Computed values

Task: estimate the MACE-MPA-0 (machine-learned potential) result for monoclinic SnGeSi10 [No. 6].
Answer: bulk modulus K 81 GPa

Task: estimate the DFT-LDA result for chalcopyrite AgAlSe2 [I-42d].
Answer: formation enthalpy -0.59 eV/atom

Q: What does optB88-vdW give for Bi substituting for Mo in Mg2MoN2Cl [P-6m2] (1 in 4)?
A: The substitution energy E_sub is 2.68 eV.

Q: What does GGA-PBEsol give for a neutral Cu interstitial in rock-salt MgS [Fm-3m] (32-atom cell, Mg-rich) (remark: doubtful)?
A: The defect formation energy is 3.13 eV.

Task: estimate the PBE+D3(BJ) result for monoclinic In2SeS [No. 8].
Answer: a-axis lattice constant 16.46 angstrom, b 3.948 angstrom, unit cell dimension c 12.28 angstrom, density ρ 5.143 g/cm³, mean nearest-neighbour distance 2.572 angstrom and interaxial angle β in the conventional cell 124.2 degrees

Task: estimate the GGA-PBEsol result for neutral antisite gallium on the antimony sublattice in trigonal GaSb (gallium(III) antimonide) [No. 156] (Ga-rich environment, 36 atoms per supercell) (remark: doubtful: it includes the strain energy of another functional's geometry).
Answer: defect formation energy 0.79 eV

Task: estimate the GGA-PBEsol result for Ni substituting for Co in CoSbS [P213] (12.5% Ni).
Answer: computed largest energy gap near the Fermi level 0.423 eV and computed E_gap (HOMO-LUMO) 0.000 eV
Experiment gives undoped CoSbS (Pbca) a band gap of 0.62 eV (single crystal, 10 K, absorption edge in optical conductivity).

Q: What does HSE06@PBE give for an indium-for-yttrium substitution in cubic Y3SiN4Br [No. 215] (1/12 substitution)?
A: The computed largest energy gap near the Fermi level is 2.567 eV and the computed E_gap (HOMO-LUMO) is 2.567 eV.

Q: What does DFT-LDA give for monoclinic Ti2HfCN2 [No. 8] (-1.5% biaxial strain in the (11-20) plane)?
A: The electronic DOS in a window of about ±0.4 eV centered on the Fermi energy is 0.331 states/eV per atom.

Task: estimate the GGA-PBEsol result for a sheet of Mo2Se2STe (remark: doubtful).
Answer: ionisation energy 4.96 eV

Q: What does rev-vdW-DF2 give for the (001) surface plane of MnP-type rhodium monogermanide (film 9.7 angstroms in thickness)?
A: The electronic DOS in a window of about ±0.2 eV centered on the Fermi energy is 0.554 states/eV per atom.

Q: What does SevenNet-0 (machine-learned potential) give for neutral antisite hafnium on the tungsten sublattice in trigonal HfWN [No. 157] (27-atom host supercell, chemical potentials taken from the elemental phases)?
A: The defect formation energy is -1.11 eV.

Task: estimate the GGA-PBEsol result for the (010) surface plane of monoclinic Li3Al2GaO6 [No. 12] (film 8.5 angstroms in thickness).
Answer: surface energy σ 2.06 J/m^2

Task: estimate the GGA-PBE result for a neutral germanium vacancy defect (site 2 of 2) in monoclinic HfGe2SiO8 [No. 3] (cell size N_atoms = 24).
Answer: net spin magnetisation per cell 4 Bohr magnetons and maximum local spin moment 0.541 Bohr magnetons

Task: estimate the HSEsol result for neutral copper at an interstitial site in orthorhombic SnSi7 [No. 35] (cell size N_atoms = 24) (remark: doubtful).
Answer: net spin magnetisation per cell 0.007 Bohr magnetons and maximum local spin moment 0.000 Bohr magnetons

Task: estimate the GGA-PBE result for a neutral germanium vacancy defect in monoclinic GeSi2O6 [No. 5] (36-atom host supercell, chemical potentials taken from the elemental phases).
Answer: defect formation energy 12.35 eV